Calculated properties

formula & symmetry & system & functional & remark & computed minimum direct band gap [eV] & lab value \\
\hline
theta-aluminum(III) oxide & - & (100) surface, 5.8 Å thick film & HSE06@PBE & - & 5.949 & bulk Al2O3 (R-3c): band gap 9.0 eV \\
ZnO & - & (10-10) film, about 11 Å thick & WC & - & 1.104 & - \\
germanium monophosphide & C2/m, No. 12 & - & HSE06@PBE & - & 0.796 & band gap 0.9 eV \\
Sn₄SSe₂Te & Pm, No. 6 & ultrathin sheet, layer count 2 & RPBE & - & 0.803 & - \\
InAl2P3 & P3m1 & (11-20) surface, 6.0 Å film & LDA & - & 0.610 & - \\
indium monoarsenide & - & (110) surface slab, ~13 Å thick & HSE06@PBE & - & 0.901 & - \\
GaBP₂ & P3m1, No. 156 & (112̄0) surface, 3.5 Å thick film & HSE06@PBE & - & 2.030 & - \\
rhombohedral perovskite BiAlO₃ & - & - & HSE06@PBE & - & 4.383 & - \\
BAlAsBi & R3m, No. 160 & - & HSE06@PBE & - & 0.899 & - \\
InGaS₂ & Pmn2₁, No. 31 & (100) surface, 7.6 Å thick film & HSEsol & - & 2.024 & - \\
CdZnO₂ & Pmn2₁, No. 31 & - & PBEsol+D3(BJ) & doubtful: it relaxed to a cell whose proportions differ from the given one's by over 8% & 0.289 & - \\
ZrSiN₂F₂ & - & (010) surface slab, ~7 Å thick, indexed on the ordered crystal's axes & HSE06@PBE & - & 4.069 & - \\
alpha-gallium sesquioxide & R3̄c, No. 167 & (0001) surface, 9.0 Å thick film & HSE06@PBE & - & 4.679 & bulk Ga2O3 (corundum, R-3c): smallest direct gap 5.32 eV \\
cadmium dichloride & R3̄m, No. 166 & ultrathin sheet, layer count 2 & vdW-DF-cx & - & 3.923 & bulk CdCl2 (R-3m): band gap 6.4 eV (single crystal, near-normal-incidence reflectance) \\
cadmium metavanadate & C2/m, No. 12 & (010) surface, 5.4 Å thick film & PBEsol & - & 2.675 & - \\
trilithium bismuthide & P6₃/mmc, No. 194 & (101̄0) surface, 8.3 Å thick film & HSE06 & - & 0.379 & - \\